First-principles data

## WSi3O8 (C2)
MACE-MPA-0 (machine-learned potential) results
volume: 17 A^3/atom

## chalcopyrite magnesium silicon diphosphide, -1.6% uniaxial strain parallel to [001]
DFT (PBEsol) results
effective mass of electrons: 0.35 mₑ

## In2Ga2SeTe3 (Fmm2), -2.25% (001) biaxial strain, out-of-plane dimension fixed
DFT (PBE) results
calculated band gap Eg: 0.0 eV

## La2LuTaO7 (Cmmm)
DFT (PBE) results
volume: 15 A^3/atom

## NbSeTe (P3m1)
PBE+D3(BJ) results
mean density of states in a window of roughly ±0.4 eV centred on EF: 0.757 states/eV per atom

## K3TaO8 (I-42m), -1.5% (001) biaxial strain
HSE06@PBE results
calculated band gap Eg: 5.6 eV

## BiTaO4 (P-4m2)
PET-OMAD-S (machine-learned potential) results
volume: 12 A^3/atom
measured: BiTaO4 (Pnna): volume 13.72 Å³/atom (diffraction)

## La2FeAlO6 (R-3), -0.8% (0001) biaxial strain
PET-OMat-S (machine-learned potential) results
strain energy per atom: 1.357 meV/atom
mean in-plane stress (negative in compression): -2.299 GPa

## Ag5CuSn2 (Pm)
r2SCAN meta-GGA results
mean density of states in a window of roughly ±0.2 eV centred on EF: 0.254 states/eV per atom

## Mg5Zn2O7 (C2/m), +4.5% uniaxial strain parallel to [010]
DFT (PBEsol) results
remark: without LO-TO splitting
top zone-centre optical mode: 577 cm^-1

## HfNbTi2O8 (Pmmm), -1.2% (001) biaxial strain
DFT (PBEsol) results
volume: 11 A^3/atom

## InAl5N6 (P3m1)
rev-vdW-DF2 results
formation energy per atom: -1.3 eV/atom

## InGaS2, sheet, -1.5% biaxial strain in its plane
PW91 results
remark: doubtful
ionization potential: 6.6 eV

## Na2MnF6 (Fm-3m)
DFT (PBEsol) results
net magnetization: 0.3 μB per atom

## vanadium(IV) sulfide, two-dimensional (2D) nanosheet, biaxial in-plane strain ε = -1.2%
DFT (PBEsol) results
remark: doubtful
mean density of states in a window of roughly ±0.2 eV centred on EF: 0.746 states/eV per atom
spin polarisation in the vicinity of the Fermi level: -2.43 %
largest atomic spin magnetic moment: 0.106 Bohr magnetons

## GeSi2 (P3m1), -3% uniaxial strain parallel to [0001]
GFN1-xTB (tight binding) results
volume: 22 A^3/atom

## PbSn4S5 (I4/mmm)
DFT (PBEsol) results
lowest ω_opt(Γ) (< 0 if imaginary): 27.52 cm^-1

## In2GaAlP2As2 (Pm), +3.6% (010) biaxial strain, out-of-plane dimension fixed
DFT (PBE) results
strain energy per atom: 27.53 meV/atom
mean in-plane stress (negative in compression): 4.522 GPa

## Sr2PdO3 (Immm), -0.75% (100) biaxial strain
DFT (PBE) results
maximum first-shell bond length around oxygen: 2.058 Å
εzz (z normal to the (100) plane): 0.498 %

## CdMg2ZnO4 (Pm)
DFT (PBEsol) results
calculated direct gap Eg,dir: 1.411 eV

## GaAl4PAs4 (R3m)
DFT (PBEsol) results
remark: doubtful
effective mass of electrons: 0.10 mₑ

## CuPt-type copper thiogallate
DFT-LDA results
formation energy per atom: -0.6 eV/atom

## lithium hexafluoroaurate (R-3), -1.6% (0001) biaxial strain
DFT (PBEsol) results
remark: without LO-TO splitting
top zone-centre optical mode: 618 cm^-1

## Sn3P4 (P63/m)
DFT (PBEsol) results
remark: doubtful: it includes the strain energy of another functional's geometry
formation energy per atom: 0.3 eV/atom